Simulation summary

1. alpha-SnSe, two-dimensional (2D) nanosheet, 1 layer: WC ionization potential 4.4 eV [expt.: SnSe (orthorhombic (GeS-type, Pnma)): ionisation energy 4.92 eV ((100) face, XPS secondary cut-off)]
2. trigonal calcium magnesium antimonide CaMg2Sb2 [P-3m1], (0001)-oriented surface, 14.9 Å film: GGA-PBE electron affinity 2.4 eV
3. rhombohedral ordered In0.5Ga0.5Te [R-3m]: r2SCAN meta-GGA density of states within about 0.2 eV of the Fermi level 0.439 states/eV per atom, mean Fermi velocity 8.378 10⁵ m/s
4. tetragonal ReSTe [I-4m2], neutral Te self-interstitial, 24-atom cell: HSEsol computed widest gap near the Fermi level 0.482 eV, computed gap between filled and empty levels 0.482 eV
5. Na2SnWO6 [R-3], Nb substituting for W, 1 in 4: BLYP computed widest gap near the Fermi level 2.638 eV, computed gap between filled and empty levels 0.000 eV
6. triclinic AlGa2PAs2 [P1]: GFN1-xTB (tight binding) shear modulus (Hill average) 24.93 GPa, Young's modulus (Hill average) 62.92 GPa, highest zone-centre vibration of the computed cell 386.9 cm⁻¹, energy of mixing from Ga3PAs2 and Al3PAs2 in the P3m1 structure -31.11 meV/atom, Poisson's ratio (Hill average) 0.262, Vickers hardness (empirical estimate) 3.764 GPa
7. indium arsenide InAs, thin (001)-oriented layer, about 14 Å thick, with P for the outermost As: GGA-PBEsol work function 4.6 eV
8. monoclinic Zn2Cd6S3Se5 [Cm]: PET-OMat-S (machine-learned potential) bulk modulus 50 GPa
9. PdNi [R-3m], Cd substituting for Pd, 25% Cd: GGA-PBEsol density of states within about 0.4 eV of the Fermi level 1.357 states/eV per atom, spin polarisation near the Fermi level -55.22 %, net spin moment of the cell 3.384 μB, largest spin moment on one atom 0.835 μB
10. trigonal Sn2Si3C4Ge [P3m1], B replacing C (next to 3 Si and 1 Sn), 1 in 16: GGA-PBE lattice constant a 3.441 Å, lattice constant c 14.52 Å, mean distance from the doped site to its 4 nearest neighbours 2.115 Å, change in volume per atom 0.645 %
11. InTe [I4/mcm], (101) surface, 8.1 Å film: GGA-PBE electron affinity 4.0 eV
12. trigonal ZnSiN2 [P3m1], (11-20)-oriented surface, 4.6 Å film: GGA-PBEsol ionization potential 5.7 eV
13. monoclinic hafnium titanium tin sulfide HfTiSn2S8 [C2/m]: r2SCAN meta-GGA energy of mixing from TiSnS4 and HfSnS4 in the Imma structure 2.655 meV/atom
14. rhombohedral gallium aluminum oxide GaAlO3 [R-3], (11-20)-oriented surface, 4.9 Å film: GGA-PBEsol mean distance to the nearest neighbour 1.836 Å, distance between the film's outermost nuclei 4.229 Å, shortest distance between two atoms 1.755 Å
15. monoclinic nickel zinc sulfide NiZnS4 [P21/c], (010)-oriented surface, 11.4 Å film: DFT-LDA density of states within about 0.2 eV of the Fermi level 0.459 states/eV per atom
16. gamma-InSe, two-dimensional (2D) nanosheet, 1 layer: PBEsol+D3(BJ) electron affinity 4.2 eV [expt.: InSe (layered, R3m): electron affinity 4.45 eV (few layers)]
17. monoclinic SnGeSi6O16 [C2/m]: r2SCAN meta-GGA mean distance from Sn to its 6 nearest neighbours 1.988 Å, mean distance from Ge to its 6 nearest neighbours 1.893 Å
18. TiNb2MoN4 [P3m1], neutral Nb-on-Mo antisite, 32-atom cell, from the pure elements: GGA-PBE defect formation energy -1.6 eV
19. monoclinic BSi14Sn15 [Cm]: r2SCAN meta-GGA lattice constant a 7.314 Å, lattice constant b 12.68 Å, lattice constant c 17.30 Å
20. tetragonal Ca2CuO2Cl2 [I4/mmm], (100)-oriented surface, 3.8 Å film: GGA-PBEsol mean distance to the nearest neighbour 2.252 Å, distance between the film's outermost nuclei 3.674 Å, shortest distance between two atoms 1.910 Å
21. lead sulfide PbS, two-dimensional (2D) nanosheet: GGA-PBEsol mean distance to the nearest neighbour 2.772 Å, height between the outermost atoms 2.422 Å, mean distance from S to its 4 nearest neighbours 2.772 Å
22. monoclinic Si3CGe2 [Cm], B replacing C (site 2 of 2), 16.7% B: r2SCAN meta-GGA density of states within about 0.4 eV of the Fermi level 0.087 states/eV per atom
23. In2GaAlO6 [P-6m2], neutral Li interstitial, 30-atom cell, from the pure elements: PET-OMat-S+D3(BJ) (machine-learned potential) defect formation energy 0.1 eV
24. monoclinic ordered Ga0.2Al0.8N [C2/m]: GGA-PBE bulk modulus 244 GPa
25. orthorhombic intermetallic PtSn4 [Ccce]: GGA-PBE energy of formation -0.3 eV per atom
26. trigonal scandium copper indium oxide ScCu2InO4 [P-3m1], (11-20)-oriented surface, 4.8 Å film: WC computed band gap 0.5 eV
27. orthorhombic scandium niobium silicide ScNbSi2 [Pmn21], (100)-oriented surface, 5.5 Å film: MS2 (remark: doubtful: it includes the strain energy of another functional's geometry) surface energy 1.9 J/m²
28. WMoSe4 [P-6m2], neutral Se-on-Mo antisite, under -1.2% of biaxial strain in the (0001) plane, 24-atom cell, from the pure elements: r2SCAN+rVV10 (remark: doubtful: it includes the strain energy of another functional's geometry) defect formation energy 6.1 eV
29. orthorhombic yttrium ruthenium boride YRu3B2 [Cmmm], Zr replacing Y, under -1.6% of biaxial strain in the (10-10) plane, 1 in 6: DFT-LDA lattice constant a 5.332 Å, lattice constant b 9.508 Å, lattice constant c 2.925 Å, mean distance from the doped site to its 20 nearest neighbours 3.068 Å, change in volume per atom -0.212 %
30. hafnium silicide HfSi, thin (100)-oriented layer, about 14 Å thick: GGA-PBE computed band gap 0.0 eV
31. cubic silver selenide AgSe [F-43m], (110)-oriented surface, 19.0 Å film: GGA-PBE density of states within about 0.2 eV of the Fermi level 0.929 states/eV per atom
32. Sc2InAlN4 [C2/m], Ga substituting for Al, 1 in 4: GGA-PBE substitution energy 2.1 eV